{"formula": "BiCo7O12", "sg": "Im-3", "xc": "r2SCAN", "largest local magnetic moment (spin contribution) [Bohr magnetons]": 1.880}
{"formula": "Pd4GeSi3", "sg": "Pm", "case": "+1.2% isotropic strain within the (001) plane", "xc": "PBEsol", "volume [Å³/atom]": 15.1}
{"formula": "Rh", "xc": "GFN1-xTB (tight binding)", "volume [Å³/atom]": 14.2, "experimental value": "volume 13.75 Å³/atom (diffraction)"}
{"formula": "CrMoN2", "sg": "Pmm2", "xc": "LDA", "remark": "doubtful: it includes the strain energy of another functional's geometry", "ΔEf [eV atom⁻¹]": -0.80}
{"formula": "GeS", "sg": "Ibam", "xc": "rVV10", "calculated density [g/cm3]": 3.724, "average nearest-neighbour interatomic distance [Å]": 2.457, "cell parameter a [Å]": 8.924, "lattice parameter b [Å]": 11.36, "c lattice constant [Å]": 3.682, "shortest Ge nearest-neighbor distance [Å]": 2.457, "experimental value": "GeS (amorphous): density 3.31 g/cm³"}
{"formula": "cubic TaC", "xc": "PBE", "ΔEf [eV atom⁻¹]": -0.65, "experimental value": "formation enthalpy -34.6 kcal/mol (298 K)"}
{"formula": "Cs2HgO2", "sg": "I4/mmm", "case": "-2% isotropic strain within the (001) plane", "xc": "PBE", "volume [Å³/atom]": 29.4, "experimental value": "unstrained Cs2HgO2 (I4/mmm): volume 27.46 Å³/atom (diffraction)"}
{"formula": "W4Se5Te3", "sg": "P3m1", "xc": "PBE+D3(BJ)", "harmonic mean of the directional hole effective masses [m_e]": 0.992}
{"formula": "TaWMo2N4", "sg": "P3m1", "case": "uniaxial strain ε = -0.5% along [0001]", "xc": "PBEsol", "cell parameter a [Å]": 2.853, "c lattice constant [Å]": 22.75, "calculated density [g/cm3]": 12.69, "average nearest-neighbour interatomic distance [Å]": 2.169, "minimum first-shell distance around Mo [Å]": 2.152, "maximum first-shell bond length around molybdenum [Å]": 2.185}
{"formula": "Cd8SSe7", "sg": "Pm", "xc": "PBE", "harmonic mean of the directional hole effective masses [m_e]": 0.208}
{"formula": "NaNO3", "sg": "R32", "xc": "LDA", "mean high-frequency relative permittivity": 2.389, "directionally averaged long-wavelength refractive index": 1.546, "birefringence Δn (ne − no)": -0.233, "experimental value": "NaNO3 (nitratine, R-3c): refractive index 1.5 (at 589 nm, mean refractive index); NaNO3 (soda-niter, R-3c): size of the birefringence 0.251 (single crystal, at 589 nm)"}
{"formula": "antifluorite Li2O", "case": "+1.2% isotropic strain within the (001) plane", "xc": "rigid-ion Morse (force field)", "energy relative to the unstrained structure [meV per atom]": 1.233, "half-trace of the in-plane stress tensor (compression negative) [GPa]": 1.985}